First-principles data

formula	symmetry	case	method	calculated minimum direct band gap [eV]	experimental value
orthorhombic K<sub>2</sub>Li<sub>2</sub>TiSe<sub>4</sub>	C222	-	HSE06	2.703	-
zinc-blende magnesium selenide	-	-	r2SCAN	3.339	band gap 4.05 eV (zinc blende, 300 K)
orthorhombic Ga<sub>3</sub>AlPAs<sub>3</sub>	Pmm2	under biaxial strain of +3% in the (001) plane	HSE06	1.460	-
AlInN2	P-4m2	+3% uniaxial strain along [100]	r2SCANh	2.074	Al0.5In0.5N (alloy, wurtzite, P63mc): optical gap 2.56 eV (film, sputtered on sapphire, degenerate n-type 10^20-10^21 cm-3, Burstein-Moss shifted)
rhombohedral boron nitride	-	under 2 GPa pressure	GAM	5.192	BN (hexagonal (layered), P63/mmc): smallest direct gap 6.42 eV (film, 300 K, photocurrent excitation spectroscopy)
rhombohedral strontium carbonate	R3m	-2.25% (11-20) biaxial strain, out-of-plane dimension fixed	r2SCAN	5.362	-
Rh2O3(II)-type indium oxide	-	-1.5% axial strain in the [010] direction	evGW0@PBEsol	2.003	unstrained In2O3 (cubic, Ia-3): band gap 2.8 eV (direct)
rhombohedral Al<sub>6</sub>BAs<sub>7</sub>	R3m	in the Al<sub>6</sub>BP<sub>7</sub> lattice	optB86b-vdW	0.657	-